Calculated properties

## Sr4CrMoO8 in Cmmm
v2-sregTM results
net magnetic moment: 0.25 μB/atom

## alpha-VIr (100) surface, thickness t = 11.5 Å
DFT-HSE06 results
work function: 4.70 eV

## strontium aluminum oxide Sr3AlO in Pm-3m, Cl on the O site (ClO), 1 in every 8 substituted
DFT-HSE06 results
remark: doubtful: it includes the strain energy of another functional's geometry
substitution energy: 2.27 eV

## KCNS in Pbcm
DFT-r2SCAN results
formation energy: -0.58 eV/atom
experimental value: formation enthalpy -48.62 kcal/mol (298 K, thiocyanate)

## TaSi2C3 in Cmc21, (110) surface, 14.8 Å film
DFT-r2SCAN results
surface energy: 2.49 J/m2

## Y5RhPd4 intermetallic in P4/mmm, (101) surface plane, thickness t = 6.8 Å
DFT-HSE06 results
calculated band gap: 0.00 eV

## SnGeTe3 in P-31m, 2D form, 3 ML
HISS results
calculated band gap: 0.00 eV

## NaSO2 in P2/c
MACE-MPA-0 (machine-learned potential) results
volume: 16.2 Å³/atom
experimental value: volume 15.05 Å³/atom (diffraction)

## Ba5Ca intermetallic in Amm2, (010) surface plane, thickness t = 8.5 Å
DFT-HSE06 results
remark: doubtful: it includes the strain energy of another functional's geometry
surface energy: 0.32 J/m2

## lithium tin arsenide LiSnAs in R-3m
DFT-PBEsol results
volume: 21.7 Å³/atom

## Ni2MnGa intermetallic in I4/mmm, (100) surface plane, thickness t = 5.6 Å
DFT (LDA) results
work function: 4.74 eV

## barium disilicide (BaSi2) in P4332, Cd on the Si site (CdSi), x_Cd = 12.5%
r2SCAN+rVV10+SOC results
calculated gap between filled and empty levels: 0.000 eV

## calcium manganese arsenide CaMn6As4 in P-6m2, neutral missing Mn atom (VMn) (11-fold site), 33-atom simulation cell
DFT-r2SCAN results
remark: not the ground state
mean outward shift of the defect site's first shell of neighbours: 0.007 Å
largest shift of a host atom: 0.080 Å

## La3Rh4Ga2 intermetallic in C2/m
SOGGA results
density of states within about 0.2 eV of the Fermi level: 0.627 states/eV per atom

## CoPt intermetallic, film with its surfaces parallel to the (001) planes, ~7 Å thick, outermost Pt replaced by Rh
DFT-PBEsol results
remark: doubtful
net magnetic moment: 1.33 μB/atom

## zirconium cobalt carbide ZrCoC in P-62m
DFT-PBEsol results
elastic constant C13: 205.6 GPa
elastic constant C33: 420.8 GPa
elastic constant C44: 149.7 GPa
largest spin moment on one atom: 0.570 μB
Poisson's ratio (Hill average): 0.327
longitudinal speed of sound in a polycrystal: 6.865 km/s

## Ag7Cu2 intermetallic in P-1, (100) surface plane, thickness t = 14.4 Å
DFT-r2SCAN results
remark: doubtful: a label or description may not fit the structure that was computed
surface energy: 1.17 J/m2

## lithium hydrogen selenide (LiHSe) in Cc, neutral missing Li atom (VLi), 72-atom simulation cell
DD-RSH-CAM results
remark: doubtful: the k-mesh, or the interpolation on it, may be too coarse
calculated widest gap near the Fermi level: 3.843 eV

## anti-ThCr2Si2-type La2BiO2, Sr on the Bi site (SrBi), 1 in every 5 substituted
DFT-PBEsol results
substitution energy: 1.38 eV

## Ti5ZnGa2 intermetallic in C2/m
DFT-PBEsol results
density of states within about 0.4 eV of the Fermi level: 0.952 states/eV per atom

## MoPtPd intermetallic, film with its surfaces parallel to the (110) planes, ~11 Å thick, indexed on the ordered crystal's axes, outermost Pd replaced by Au
DFT-PBEsol results
density of states within about 0.2 eV of the Fermi level: 0.712 states/eV per atom

## cesium tantalum vanadium chloride Cs2TaVCl12 in P2/m
DFT-PBEsol results
remark: doubtful
hole mass (harmonic mean over directions): 3.065 m_e

## scandium arsenide (ScAs) in P63/mmc, Hf on the Sc site (HfSc), 1 in every 16 substituted
GAM results
density of states within about 0.4 eV of the Fermi level: 0.261 states/eV per atom

## Sc4Co3RuC8 in I-42m
r2SCAN+rVV10 results
formation energy: -0.36 eV/atom